Computed values

Crystal & Space group & Functional & Mean atomic volume [Å^3/atom] & experiment \\
\hline
K2SnTe5 & I4/mcm & r2SCAN+rVV10 & 34.4 & - \\
AlB2-type Si$_{2}$U & - & r²SCAN & 18.6 & volume 20.08 Å³/atom (diffraction) \\
PtSiZr & Pnma, No. 62 & r²SCAN & 16.4 & volume 16.17 Å³/atom (295 K, diffraction) \\
orthorhombic Tm(SeO₃)Cl & Pnma & r2SCAN+rVV10 & 17.4 & - \\
Al$_{3}$Ca$_{3}$N$_{5}$ & P$\bar{1}$, No. 2 & r²SCAN & 13.2 & - \\
Pt$_{2}$Sr$_{3}$ & R$\bar{3}$, No. 148 & r2SCAN+rVV10 & 29.1 & - \\
B$_{2}$Mo & P6$_{3}$/mmc, No. 194 & r2SCAN+rVV10 & 9.5 & B2Mo (P6/mmm): volume 8.27 Å³/atom (diffraction) \\
AlNaSe$_{2}$ & I$\bar{4}$2d, No. 122 & r2SCAN+rVV10 & 25.6 & AlNaSe2 (C2/c): volume 24.88 Å³/atom (diffraction) \\
Er$_{4}$GeS$_{2}$ & Cmcm, No. 63 & r²SCAN & 22.7 & - \\
C$_{3}$Cr$_{2}$Ta$_{2}$ & R$\bar{3}$m, No. 166 & r²SCAN & 11.2 & - \\
AlIr$_{4}$Ta$_{3}$ & P4/mmm, No. 123 & r²SCAN & 15.2 & - \\
tetragonal Cu₂InBSe₄ & I-42m & r2SCANh & 20.3 & - \\